Calculated properties

## YGa$_2$ (space group P6/mmm, no. 191)
PBEsol results
V/N: 20 Å3/atom
observed: volume = 21.05 Å³/atom (diffraction)

## In$_5$GaN$_5$Sb (space group P3m1, no. 156)
PBEsol results
V/N: 17 Å3/atom

## ordered InSe$_{0.625}$S$_{0.375}$ (space group Cm, no. 8)
PET-OMat-S+D3(BJ) (machine-learned potential) results
V/N: 28 Å3/atom

## Ta2NbCN2 (space group Pm)
r2SCAN results
V/N: 12 Å3/atom

## TaGeC$_2$ (space group P6$_3$mc, no. 186)
r2SCAN results
V/N: 13 Å3/atom

## Ba$_2$H$_3$NO$_6$ (space group P$\bar{6}$2m, no. 189)
PBE+D3(BJ) results
V/N: 13 Å3/atom
observed: volume = 13.09 Å³/atom (150 K, diffraction)

## hexagonal diamond Si, -1% biaxial strain parallel to (10$\bar{1}$0)
PBEsol results
V/N: 20 Å3/atom
observed: unstrained Si (Fd-3m): volume = 20.02 Å³/atom (diffraction)

## YSc$_2$N$_3$ (space group C2/m, no. 12), uniaxial strain ∥ [010]: -0.75%
LDA results
V/N: 12 Å3/atom

## Bi$_3$Te$_2$Se (space group P3m1, no. 156), uniaxial strain ∥ [1$\bar{1}$00]: -3%
PBE+D3(BJ) results
V/N: 32 Å3/atom

## MoReS$_2$Se$_2$ (space group Pm, no. 6)
PBE+D3(BJ) results
V/N: 18 Å3/atom

## Hg$_3$SeTe$_2$ (space group P$\bar{3}$m1, no. 164)
PBEsol results
V/N: 26 Å3/atom

## ordered Sc$_{0.5}$Al$_{0.5}$N (space group P4/mmm, no. 123)
PBEsol results
V/N: 10 Å3/atom

## Ba$_2$CaWO$_6$ (space group I4/m, no. 87)
r2SCAN results
V/N: 15 Å3/atom
observed: volume = 14.76 Å³/atom (diffraction)

## Be$_2$ZnCd$_3$S$_6$ (space group P1, no. 1)
SevenNet-0+D3(BJ) (machine-learned potential) results
V/N: 20 Å3/atom

## wurtzite GaAs (space group P63mc)
GFN1-xTB (tight binding) results
V/N: 24 Å3/atom
observed: GaAs (F-43m): volume = 22.59 Å³/atom (diffraction)

## TaGe (space group F-43m)
r2SCAN results
V/N: 25 Å3/atom

## ordered Sn$_{0.5}$Ge$_{0.5}$O$_2$ (space group I4$_1$md, no. 109)
rigid-ion Morse (force field) results
V/N: 11 Å3/atom

## MnFe$_2$Ni$_3$ (space group P2/m, no. 10), +1% biaxial strain parallel to (001)
PBE results
V/N: 12 Å3/atom

## Na2VF6 (space group P-31m)
PBE results
V/N: 13 Å3/atom

## Ag9InSnBi (space group P3m1)
PBE results
V/N: 20 Å3/atom

## IrNi$_7$Ge$_2$Si$_6$ (space group Pm, no. 6)
r2SCAN results
V/N: 13 Å3/atom

## HfTi$_2$Nb$_3$N$_6$ (space group C2/m, no. 12)
PBEsol results
V/N: 10 Å3/atom

## MgSnO$_2$ (space group P4mm, no. 99)
vdW-DF2 results
V/N: 20 Å3/atom

## AgCuCo (space group P3m1)
PET-OMat-S (machine-learned potential) results
remark: not the ground state
V/N: 14 Å3/atom

## TiReS$_3$Se (space group P3m1, no. 156), external pressure of 1.5 GPa
PBE+D3(BJ) results
V/N: 18 Å3/atom

## SbB$_5$N$_6$ (space group R32, no. 155)
PBE+D3(BJ) results
V/N: 10 Å3/atom

## ordered WSe$_{0.5}$Te$_{1.5}$ (space group P$\bar{3}$m1, no. 164), external pressure of 2 GPa
SevenNet-0+D3(BJ) (machine-learned potential) results
V/N: 23 Å3/atom

## ScH$_3$O$_3$ (space group P6$_3$/m, no. 176)
PBE results
V/N: 8 Å3/atom

## Ge2In2O5 (space group P-3m1)
LDA results
V/N: 13 Å3/atom

## Cs$_2$Ag$_4$Cl$_4$IBr (space group Pm, no. 6), uniaxial strain ∥ [001]: -2.4%
PBEsol results
V/N: 31 Å3/atom

## NaVS$_2$ (space group C2/m, no. 12), +4.5% biaxial strain parallel to (001)
MACE-MPA-0 (machine-learned potential) results
V/N: 19 Å3/atom
observed: unstrained NaVS2 (R3m): volume = 16.98 Å³/atom (diffraction)

## AgCu2Sn (space group Pm), +0.8% uniaxial strain along [010]
LDA results
V/N: 15 Å3/atom